First-principles data

We ran rev-vdW-DF2 on Sn$_{5}$SiC$_{4}$ [R3m, rhombohedral] and found that its volume per atom is 17 A^3/atom.

When CdS (cadmium monosulfide) [R3m, rhombohedral] (under uniaxial strain of -3% in the [1$\bar{1}$00] direction) is calculated with PET-OMat-S+D3(BJ) (machine-learned potential), the volume per atom is 25 A^3/atom. In experiments on unstrained CdS (F-43m), the volume is 24.81 Å³/atom (diffraction).

When PbLaZnNbO$_{6}$ [R3, rhombohedral] is calculated with MACE-MPA-0 (machine-learned potential), the volume per atom is 14 A^3/atom.

When LiIn$_{3}$P$_{2}$Te$_{2}$ [P$\bar{4}$m2, tetragonal] is calculated with N12, the volume per atom is 28 A^3/atom.

When BaS (barium monosulfide) [P6$_{3}$/mmc, hexagonal] is calculated with OFR2, the volume per atom is 31 A^3/atom. Measurements on BaS (Fm-3m) find a volume of 32.58 Å³/atom (diffraction).

We ran HSE06+D3(BJ) on Mo$_{2}$Re$_{2}$S$_{5}$TeSe$_{2}$ [Pm, monoclinic] (under uniaxial strain of +1% in the [100] direction) and found that its volume per atom is 18 A^3/atom.

We ran DFT (LDA) on Sn$_{2}$Ge [Fm$\bar{3}$m, cubic] and found that its volume per atom is 26 A^3/atom.

We ran DFT-r2SCAN on CsBiSSe [R3m] (-0.8% biaxial strain in the (0001) plane) and found that its volume per atom is 32 A^3/atom.

When Ca$_{2}$Sr$_{2}$SiGe [P$\bar{4}$m2, tetragonal] (under 1.5 GPa) is calculated with DFT-HSE06, the volume per atom is 33 A^3/atom.

When Fe$_{4}$ZnGa [C2/m, monoclinic] (parallel spins) is calculated with DFT-PBEsol, the volume per atom is 12 A^3/atom.

We ran DFT-PBEsol on Y$_{2}$CoCrO$_{6}$ [R$\bar{3}$, rhombohedral] and found that its volume per atom is 10 A^3/atom.

We ran DFT-r2SCAN on CaZnSi [P$\bar{6}$m2, hexagonal] and found that its volume per atom is 21 A^3/atom.

We ran EAM (force field) on Au$_{4}$Ni [I4/mmm, tetragonal] and found that its volume per atom is 16 A^3/atom.

When Ti4C3 [R-3m] is calculated with DFT-HSE06, the volume per atom is 11 A^3/atom.

We ran DFT-PBEsol on LaMnNP [P4/nmm, tetragonal] (biaxial ε$_{∥}$ = -1.5%, (001) plane) and found that its volume per atom is 14 A^3/atom.

We ran DFT-r2SCAN on cubic antiperovskite Ca$_{3}$GeO [Pm$\bar{3}$m, cubic] and found that its volume per atom is 21 A^3/atom. As measured, it has a volume of 21.14 Å³/atom (diffraction).

When ZrS2Br2 [C2/m] is calculated with r2SCAN+D3(BJ), the volume per atom is 26 A^3/atom.

We ran SCAN on SrTiIrGa [F-43m] and found that its volume per atom is 18 A^3/atom.

When LaVGeN [P4/nmm] is calculated with DFT-r2SCAN, the volume per atom is 17 A^3/atom.

We ran DFT-r2SCAN on Ni5Ge2Si3 [P2/m] (at 4.5 GPa) and found that its volume per atom is 12 A^3/atom.

When Ca$_{2}$Ir$_{4}$InGe$_{3}$ [P$\bar{4}$m2, tetragonal] (under uniaxial strain of -2.4% in the [001] direction) is calculated with r2SCAN+D3(BJ), the volume per atom is 18 A^3/atom.

When Bi$_{2}$Sb$_{4}$O$_{8}$BrCl [I4/mmm, tetragonal] is calculated with SevenNet-l3i5 (machine-learned potential), the volume per atom is 17 A^3/atom.

When ZrTa3Pt2Ge4 [Cm] (+0.5% uniaxial strain along [001]) is calculated with DFT-PBEsol, the volume per atom is 17 A^3/atom.

When CsCuF$_{6}$ [R$\bar{3}$, rhombohedral] (biaxial ε$_{∥}$ = +1.5%, (10$\bar{1}$0) plane) is calculated with PET-OMAD-S (machine-learned potential), the volume per atom is 17 A^3/atom.

When ScCN$_{2}$F [Cmcm, orthorhombic] is calculated with SevenNet-0 (machine-learned potential), the volume per atom is 11 A^3/atom.

When D03 Cu$_{3}$Sn is calculated with MACE-MPA-0 (machine-learned potential), the volume per atom is 15 A^3/atom. In experiments on Cu3Sn (Cmcm), the volume is 14.29 Å³/atom (293 K, diffraction).

When Mg$_{4}$CuGa [I422, tetragonal] (under 8 GPa) is calculated with DFT-r2SCAN, the volume per atom is 17 A^3/atom.

We ran PET-MAD-S 1.6+D3(BJ) (machine-learned potential) on C$_{22}$H$_{14}$N$_{2}$ [P2$_{1}$/c, monoclinic] (under 3 GPa) and found that its volume per atom is 8 A^3/atom. As measured, C22H14N2 (P21/c) at ambient pressure has a volume of 9.59 Å³/atom (293 K, diffraction).

We ran DFT-PBEsol on Ag$_{2}$ZnAsSeS$_{3}$ [Cc, monoclinic] and found that its volume per atom is 22 A^3/atom.

We ran SevenNet-l3i5 (machine-learned potential) on RuCoSi [P4/nmm] and found that its volume per atom is 12 A^3/atom.

When In9SnBi2 [P4/mmm] (+0.5% biaxial strain in the (001) plane) is calculated with DFT-r2SCAN, the volume per atom is 28 A^3/atom.

When PbSe$_{3}$ [P2$_{1}$/m, monoclinic] is calculated with rev-vdW-DF2, the volume per atom is 29 A^3/atom.